Calculated properties

copper aluminium disulphide [R3m, #160] was studied in DFT-LDA, where its volume per atom equals 16.0 Å^3/atom. Measurements on CuAlS2 (I-42d) find a volume of 18.38 Å³/atom (diffraction).

Within r²SCAN, Ir<sub>3</sub>CuAl<sub>4</sub> [Pmmm, #47] is found to have a volume per atom of 13.4 Å^3/atom.

Within MACE-MPA-0 (machine-learned potential), Nb<sub>2</sub>WSi<sub>3</sub>C<sub>6</sub> [P3m1, #156] is found to have a volume per atom of 12.1 Å^3/atom.

Pd<sub>2</sub>AgCu<sub>2</sub>In [P-6m2, #187] (pressure: 4 GPa) was studied in GGA-PBEsol, where its volume per atom equals 14.4 Å^3/atom.

Within GGA-PBEsol, LuInOSe2 [P4/nmm] is found to have a volume per atom of 20.3 Å^3/atom.

Fe<sub>2</sub>CoAl<sub>2</sub>Ga<sub>2</sub> [Fmmm, #69] ((001)-plane biaxial strain: -1.5%) was studied in GGA-PBEsol, where its volume per atom equals 12.7 Å^3/atom.

PbBeSTe [I-4m2] was studied in r²SCAN, where its volume per atom equals 25.2 Å^3/atom.

CdGePBi [I2<sub>1</sub>2<sub>1</sub>2<sub>1</sub>, #24] was studied in r²SCAN, where its volume per atom equals 27.9 Å^3/atom.

Within PET-MAD-S 1.6 (machine-learned potential), Mg<sub>3</sub>Pt<sub>4</sub>Al [I4/mmm, #139] is found to have a volume per atom of 15.2 Å^3/atom.

ZrRuFeGe [F-43m] was studied in GGA-PBEsol, where its volume per atom equals 14.1 Å^3/atom.

Sn<sub>3</sub>Bi<sub>2</sub>Se<sub>6</sub> [P-31m, #162] was studied in r²SCAN, where its volume per atom equals 29.7 Å^3/atom.

C<sub>2</sub>H<sub>6</sub>Se<sub>6</sub> [P2<sub>1</sub>/c, #14] (uniaxial strain ε = -1.5% along [010]) was studied in r2SCAN+D3(BJ)+SOC, where its volume per atom equals 18.5 Å^3/atom.

Ti<sub>4</sub>MoWNi<sub>2</sub> [P4/mmm, #123] was studied in HSE, where its volume per atom equals 14.6 Å^3/atom.

HgInPSe [R3m, #160] was studied in r²SCAN, where its volume per atom equals 27.4 Å^3/atom.

In5GaN3Sb3 [P3m1] was studied in MACE-MPA-0 (machine-learned potential), where its volume per atom equals 22.4 Å^3/atom.

Within vdW-DF-cx, Cu2AlBS4 [Aem2] is found to have a volume per atom of 16.1 Å^3/atom.